formula, symmetry, case, method, remark, result, observed
BaCaAg4, "Pmmm, no. 47", 1 + 1 superlattice, AM05, -, density of states within about 0.4 eV of the Fermi level 0.409 states/eV per atom, -
ScGaN2, Pmc21, -, DFT-PBEsol, -, electron effective mass 0.31 electron masses, -
Ag2ScInS4, "I-4, no. 82", 1 + 1 superlattice, DFT-HSE06, -, electron effective mass 0.37 electron masses, -
K6OSeS, "P3m1, no. 156", 1 + 1 superlattice, DFT-HSE06, -, hole mass (harmonic mean over directions) 1.283 m_e; median energy of the optical transitions 7.045 eV, -
tetragonal zircon BiVO4, I41/amd, -, DFT-HSE06, -, volume 14.3 Å³ per atom, volume = 14.63 Å³/atom (diffraction)
CV2, "P-3m1, no. 164", -, HSE12s, "doubtful: the average over energy may be far from the value at the Fermi level itself, and can even change the other way", density of states within about 0.4 eV of the Fermi level 0.360 states/eV per atom, -
alpha-silver aluminate, -, -, DFT-r2SCAN, -, electron effective mass 0.51 electron masses, -
TaPd2Ni, I4/mmm, -, DFT-r2SCAN, -, formation energy -0.40 eV per atom, -
Ta6FeRu, "Amm2, no. 38", 1 + 1 superlattice, PET-OMat-S (machine-learned potential), -, shear modulus (Hill average) 65.30 GPa; Young's modulus (Hill average) 177.1 GPa; highest zone-centre vibration of the computed cell 199.0 cm⁻¹; Poisson's ratio (Hill average) 0.356; longitudinal speed of sound in a polycrystal 4.345 km/s; transverse speed of sound in a polycrystal 2.054 km/s, -
Hf8VMo, "P2/m, no. 10", 1 + 1 superlattice, DFT-r2SCAN, -, magnetic moment 0.21 μB per atom, -
Bi2VSbO8, I-4, 1 + 1 superlattice, DFT-HSE06, -, computed band gap 3.67 eV, -
Hf2CoSb, P21/m, -, DFT-HSE06, -, volume 19.2 Å³ per atom, -
TiRu3Al2, "Cmmm, no. 65", -, RPA@r2SCAN, -, formation energy -0.71 eV per atom, -
CoCu2, "Cmcm, no. 63", -, optB88-vdW, -, magnetic moment 0.47 μB per atom, -
BaSrAu2Si2, "P-6m2, no. 187", 4 + 4 superlattice, DFT-PBEsol, -, density of states within about 0.4 eV of the Fermi level 0.600 states/eV per atom, -
Sr3Pb3N2Bi2, P-3m1, 2 + 2 superlattice, PET-OMAD-S (machine-learned potential), -, volume 27.0 Å³ per atom, -
SnGeSe4, "I-4, no. 82", 1 + 1 superlattice, GW (G0W0 from r2SCAN), -, median energy of the optical transitions 5.859 eV, -
Ba2AgAuIn, "Pmmm, no. 47", 1 + 1 superlattice, PET-MAD-S 1.6 (machine-learned potential), -, formation energy -0.57 eV per atom, -
orthorhombic nickel germanide, "Pnma, no. 62", -, DFT-r2SCAN, -, density of states within about 0.4 eV of the Fermi level 0.308 states/eV per atom, -
Ti2Fe3As2, "R3m, no. 160", -, MACE-MPA-0+D3(BJ) (machine-learned potential), -, volume 12.7 Å³ per atom, -
Sn2Ge2SPoTe2, "Fmm2, no. 42", 1 + 1 superlattice, DFT-r2SCAN, -, density 6.103 g/cm³; mean distance to the nearest neighbour 2.782 Å; lattice constant a 8.710 Å; lattice constant b 12.13 Å; lattice constant c 9.057 Å; mean distance from Ge to its nearest neighbour 2.393 Å, -
Cd2Ga2O5, R3m, -, DFT-r2SCAN, -, volume 12.7 Å³ per atom, -
BaPtGaSn2, "I4mm, no. 107", -, OFR2, -, density of states within about 0.4 eV of the Fermi level 0.380 states/eV per atom, -
Sr2Cu2AlGaN2, "P4mm, no. 99", 1 + 1 superlattice, PET-MAD-S 1.6 (machine-learned potential), -, volume 17.2 Å³ per atom, -